Calculated properties

We ran vdW-DF-cx on indium(III) nitride (InN) (+1.5% uniaxial deformation along [1-100]) (remark: without LO-TO splitting) and found that its highest phonon wavenumber at q = 0 (without LO–TO splitting) is 552 cm⁻¹. In experiments on InN (F-43m), the highest zone-centre phonon is 457 cm⁻¹ (film, Raman scattering). When Sr2CaHf2O7 in I4mm is calculated with MACE-MPA-0+D3(BJ) (machine-learned potential) (remark: without LO-TO splitting), the highest phonon wavenumber at q = 0 (without LO–TO splitting) is 767 cm⁻¹. We ran optB88-vdW on CdI2-type magnesium diiodide in No. 164 ((0001) plane strained biaxially by +0.8%) (remark: without LO-TO splitting) and found that its highest phonon wavenumber at q = 0 (without LO–TO splitting) is 263 cm⁻¹. When gallium(III) nitride (GaN) ((0001) plane strained biaxially by +1.5%) is calculated with vdW-DF2 (remark: without LO-TO splitting), the highest phonon wavenumber at q = 0 (without LO–TO splitting) is 605 cm⁻¹. When unstrained GaN (P63mc) is measured, the highest zone-centre phonon is 692 cm⁻¹ (300 K, inelastic x-ray scattering). We ran PBE on ordered Ga0.5Al0.5N in No. 156 ((0001) plane strained biaxially by +0.75%) (remark: without LO-TO splitting) and found that its highest phonon wavenumber at q = 0 (without LO–TO splitting) is 679 cm⁻¹. When Sr2KAsI2 in No. 187 (lattice parameters set to RbSr2AsI2 values) is calculated with PBEsol (remark: without LO-TO splitting), the highest phonon wavenumber at q = 0 (without LO–TO splitting) is 172 cm⁻¹. When BeHg2Te3 in No. 156 is calculated with MACE-MPA-0 (machine-learned potential) (remark: without LO-TO splitting), the highest phonon wavenumber at q = 0 (without LO–TO splitting) is 441 cm⁻¹. When AlGaB2N4 in Amm2 (+2% uniaxial strain along [001], other dimensions held) is calculated with PBEsol (remark: without LO-TO splitting), the highest phonon wavenumber at q = 0 (without LO–TO splitting) is 924 cm⁻¹.